Calculated properties

Li2NbOsO6 (R3), -0.8% biaxial strain in the (0001) plane by SevenNet-0 (machine-learned potential) → energy relative to the unstrained cell 0.712 meV/atom, mean in-plane stress, positive in tension -1.332 GPa
monoclinic TiTa2CN2 (Pm, No. 6) by r²SCAN → volume 11.3 Å³/atom
zirconium diselenide, free-standing 2D crystal, uniaxial strain of +3% in the sheet plane, transverse to the shortest primitive vector by HSE06@PBE → electron affinity 4.69 eV
monoclinic zirconia (P2_1/c, No. 14), (001) biaxial strain, ε = +1% by PBEsol → volume 11.8 Å³/atom; vs experiment: unstrained ZrO2 (P21/c): volume = 11.72 Å³/atom (diffraction)
monoclinic Sn2Cu3Ag3 (Pm, No. 6) by PBEsol → formation energy 0.02 eV/atom
trigonal ordered CsSn0.5Si0.5O2 (P-3m1, No. 164) by r²SCAN (remark: doubtful: it includes the strain energy of another functional's geometry) → formation energy -1.19 eV/atom
SnO, sheet by HSE06@PBE → calculated band gap 3.06 eV
orthorhombic ordered Hf0.25Ti0.75Si (Pmmm, No. 47) by PET-OMAD-S (machine-learned potential) → volume 14.9 Å³/atom
α-quartz beryllium fluoride, (0001) biaxial strain, ε = +0.75% by PBEsol → lattice constant a 4.780 Å, lattice constant c 5.191 Å, density 2.280 g/cm³, mean distance to the nearest neighbour 1.553 Å, shortest distance from Be to its first shell of neighbours 1.553 Å, longest distance from Be to its first shell of neighbours 1.556 Å; vs experiment: unstrained BeF2 (amorphous, glass): density = 1.99 g/cm³; unstrained BeF2 (quartz type, P3121): a = 4.75, c = 5.188 Å
tausonite (strontium titanate) by PBE → mean electron effective mass 0.59 m_e; vs experiment: electron mass = 1.5 mₑ (a cyclotron mass, at a low temperature, by quantum oscillations, on electron-doped single crystals)
triclinic sodium orthosilicate (P-1, No. 2), -3% strain along [010], no Poisson relaxation by PBE → mean distance to the nearest neighbour 1.953 Å, shortest distance from Na to its first shell of neighbours 2.286 Å, longest distance from Na to its first shell of neighbours 2.469 Å
tetragonal Ga3FeYGe (I4mm, No. 107) by PBE → lattice constant a 4.244 Å, lattice constant c 24.05 Å
orthorhombic Fe2Lu2O5 (Pbam, No. 55) by r²SCAN → net magnetic moment 0.00 μB/atom
rhombohedral magnesium metagermanate (R32, No. 155), 4 GPa by SevenNet-0+D3(BJ) (machine-learned potential) → volume 9.5 Å³/atom; vs experiment: MgGeO3 (C2/c) at ambient pressure: volume = 10.88 Å³/atom (293 K, diffraction)
tetragonal MnAg3O3 (P4_2/mnm, No. 136) by PBE+U → largest spin moment on one atom 3.820 μB
orthorhombic Si7Ge3Sn4 (Imm2, No. 44), under uniaxial strain of +0.5% in the [010] direction by r²SCAN → longest distance from Ge to its first shell of neighbours 2.604 Å, mean transverse strain -0.116 %